DFT (r2SCAN) run on La4InTe3 [I4/mmm], Ga substituting for In, 1 in 4 finished: substitution energy E_sub = -0.1 eV
DFT (LDA) run on tetragonal CaCoMnGe₂ [#119], neutral vacant Co site (VCo), 25-atom host supercell finished: average DOS within approximately ±0.4 eV of the Fermi level = 0.644 states/eV per atom, spin polarisation in the vicinity of the Fermi level = -0.78 %, total magnetization of the cell = 13.63 μ_B, maximum site-projected spin moment = 3.232 μ_B
DFT (r2SCAN) run on rhombohedral Mg₂Zn₃Al [#166], neutral vacant Mg site (VMg), 24-atom host supercell finished: mean radial displacement of the defect's first coordination shell (positive outward) = -0.012 angstrom, maximum host-atom displacement Δr_max = 0.131 angstrom
PET-MAD-S 1.6 (machine-learned potential) run on avogadrite (KBF4) [Pnma], (001) surface, 10.5 Å film finished: surface energy σ = 0.2 J/m^2
PET-OMat-S (machine-learned potential) run on Mn2Fe3Ni2 [C2/m] (remark: not the ground state) finished: lowest Γ-point phonon frequency excluding acoustic modes (imaginary reported as negative) = 118.6 1/cm
DFT (LDA) run on monoclinic Hf₃TiN₄ [#12] finished: average DOS within approximately ±0.4 eV of the Fermi level = 0.361 states/eV per atom
DFT (r2SCAN) run on monoclinic CdC₄N₂H₄Cl₂ [#12] finished: lattice constant a = 12.01 angstrom, b-axis lattice constant = 7.576 angstrom, cell length c = 3.777 angstrom, ρ = 2.550 g/cm3, mean NN distance = 1.461 angstrom, lattice parameter β (conventional cell) = 93.15 degrees [experimental value: a = 11.962, b = 7.571 Å (single crystal, 295 K, single-crystal X-ray diffraction, on the paper's own axes)]
BEEF-vdW run on rhombohedral ZrNb₃C₄ [#166], neutral vacant Zr site (VZr), relative to the pure elements, supercell of 32 atoms finished: E_f = 6.2 eV
r²SCAN+SOC run on tetragonal La₂ScPt₃Si₄ [#115] finished: average DOS within approximately ±0.4 eV of the Fermi level = 0.395 states/eV per atom
hybrid DFT (HSE06) run on trigonal MnSeTe [#156], 2D form, 1-layer finished: average DOS within approximately ±0.2 eV of the Fermi level = 0.303 states/eV per atom, spin polarisation in the vicinity of the Fermi level = 68.63 %, maximum site-projected spin moment = 3.870 μ_B
DFT (r2SCAN) run on orthorhombic TiTa₆W₅ [#71], neutral Ti-on-W antisite (TiW) (site 1 of 3), 24-atom host supercell finished: average DOS within approximately ±0.4 eV of the Fermi level = 0.924 states/eV per atom
r²SCAN+SOC run on TaPd [P4/nmm], (110) surface, 4.6 Å film finished: work function Φ = 4.3 eV
DFT (r2SCAN) run on orthorhombic TaWSi [#62], substitutional Mo on the Ta site (MoTa), 1-in-8 replacement finished: substitution energy E_sub = 0.8 eV
DFT (PBEsol) run on orthorhombic Ti₂ZnO(001) slab [#63], 10.3 Å slab finished: work function Φ = 3.6 eV
PET-OMat-S (machine-learned potential) run on MoPt12In3 [P4/mmm], neutral In vacancy (site 2 of 2), 32-atom cell, from the pure elements finished: E_f = 2.4 eV
vdW-DF3-opt1 run on orthorhombic Ag₂SnS₂Se(100) slab [#36], 18.3 Å slab finished: E_vac − E_VBM = 5.4 eV
HSE12s run on tetragonal YPt₂Cu₂(100) slab [#139], 7.5 Å slab (remark: doubtful: it includes the strain energy of another functional's geometry) finished: surface energy σ = 1.5 J/m^2
DD-r²SCANH run on Sr6TiO8 [Fm-3m], Sc substituting for Sr, 1 in 12 (remark: doubtful: the run may have ended in a false, metastable or unconverged electronic or spin state) finished: calculated maximum gap around the Fermi energy = 5.262 eV, calculated occupied-unoccupied gap = 0.000 eV, total magnetization of the cell = 0.000 μ_B, maximum site-projected spin moment = 0.134 μ_B
DFT (r2SCAN) run on KBiTe2 [R-3m], (10-10) surface, 3.9 Å film finished: mean NN distance = 3.080 angstrom, slab thickness between the outermost nuclei = 5.784 angstrom, separation of the closest pair of atoms = 2.766 angstrom
DFT (PBEsol) run on rhombohedral Ni₃Fe [#166] finished: net magnetic moment μ = 1.1 μ_B/atom [experimental value: Ni3Fe (Cu3Au type, Pm-3m): saturation moment per atom = 1.2 μB (ordered, approximate)]
DFT (r2SCAN) run on rhombohedral CoCu(112̄0) slab [#166], 3.7 Å slab finished: net magnetic moment μ = 1.0 μ_B/atom
DFT (r2SCAN) run on monoclinic MgZn₅O₆(100) slab [#12], 19.1 Å slab finished: E_vac − E_VBM = 5.2 eV
DFT (r2SCAN) run on Sr2OBr2 [Ibam], Cl substituting for O, 1 in 6 finished: lattice constant a = 7.169 angstrom, b-axis lattice constant = 12.15 angstrom, cell length c = 6.590 angstrom, average bond length at the dopant site (4 nearest neighbors) = 2.882 angstrom, ΔV/V (per-atom volumes) = 4.330 %
r²SCAN+D3(BJ) run on monoclinic CdZn₄Se₄Te [#8], neutral vacant Se site (VSe) (site 1 of 4), relative to the pure elements, supercell of 30 atoms finished: E_f = 3.5 eV
DFT (r2SCAN) run on tetragonal Hf₃Ti₂N₅(110) slab [#139], 8.8 Å slab finished: mean NN distance = 2.105 angstrom, slab thickness between the outermost nuclei = 6.763 angstrom, separation of the closest pair of atoms = 1.989 angstrom
DFT (PBEsol) run on tetragonal Zn₂SeTe(110) slab [#122], 10.4 Å slab finished: E_vac − E_VBM = 5.4 eV
DFT (r2SCAN) run on rhombohedral Co₃Ni₂Cu₃ [#160], substitutional Fe on the Co site (FeCo) (next to 9 Co and 3 Ni), 16.7% Fe doping finished: average DOS within approximately ±0.4 eV of the Fermi level = 0.748 states/eV per atom, spin polarisation in the vicinity of the Fermi level = -59.22 %, total magnetization of the cell = 14.11 μ_B, maximum site-projected spin moment = 2.894 μ_B
DFT (PBEsol) run on trigonal MgAuP [#156] finished: elastic tensor component C33 = 160.0 GPa, elastic tensor component C44 = 7.14 GPa, Poisson's ratio from the Hill-averaged bulk and shear moduli = 0.388
DFT (PBEsol) run on Ta8Pt [I4/mmm], (100) surface, 19.2 Å film finished: average DOS within approximately ±0.2 eV of the Fermi level = 0.866 states/eV per atom
hybrid DFT (HSE06) run on trigonal Fr₄K₂I₅Cl [#164] finished: alloy formation enthalpy from the P3̄m1 parent compounds Fr₂KI₃ and Fr₂KCl₃ = 13.13 meV per atom
DFT (r2SCAN) run on rhombohedral InAl₃P₄ [#160] finished: calculated maximum gap around the Fermi energy = 1.487 eV, calculated occupied-unoccupied gap = 1.487 eV
PET-OMat-S (machine-learned potential) run on rhombohedral Sc₄Ir₃(0001) slab [#166], 14.6 Å slab finished: surface energy σ = 1.0 J/m^2